We ran vdW-DF2 on In2Te3 (indium(III) telluride) (space group Imm2, orthorhombic) and found that its mean atomic volume is 41.3 Å³ per atom. Experimentally, In2Te3 (F-43m) has a volume of 35.18 Å³/atom (diffraction). When alpha-TiPt is calculated with PET-OMat (a learned potential that was trained on PBE), at its own relaxed structure and not DFT's, the mean atomic volume is 15.7 Å³ per atom. As measured, TiPt (Pm-3m) has a volume of 16.26 Å³/atom (diffraction). When fergusonite samarium niobate is calculated with r²SCAN+D4, the mean atomic volume is 12.8 Å³ per atom. When CsBiGeS4 (space group P2_1/c, monoclinic) is calculated with PBE0, the mean atomic volume is 30.5 Å³ per atom. When CsBiGeS4 (P21/c) is measured, the volume is 28.72 Å³/atom (153 K, diffraction). We ran vdW-DF2 on Li3NiCoMnO6 (space group C2, monoclinic) and found that its mean atomic volume is 9.0 Å³ per atom. We ran rVV10 on tetrahedrite Cu12Sb4S13 and found that its mean atomic volume is 19.7 Å³ per atom. When it is measured, the volume is 19.00 Å³/atom (295 K, diffraction). When L12 ScPt3 (space group Pm-3m) is calculated with HSE06, the mean atomic volume is 15.6 Å³ per atom. In experiments on it, the volume is 15.45 Å³/atom (diffraction). When hP12-WB2 (space group P63/mmc) is calculated with PBE0, the mean atomic volume is 9.1 Å³ per atom. In experiments on WB2 (P63/mmc), the volume is 8.91 Å³/atom (diffraction). We ran revPBE+D3 on SbO2 (space group Pna21) and found that its mean atomic volume is 13.1 Å³ per atom. Experiment gives it a volume of 12.90 Å³/atom (diffraction). We ran r²SCAN+D4 on Dy-211 (BaDy2CuO5) and found that its mean atomic volume is 13.5 Å³ per atom. In experiments on it, the volume is 13.81 Å³/atom (diffraction). When Pd2Al (space group Pnma, orthorhombic) is calculated with rev-vdW-DF2, the mean atomic volume is 14.5 Å³ per atom. When La3Ni (space group Pnma, orthorhombic) is calculated with rVV10, the mean atomic volume is 30.9 Å³ per atom.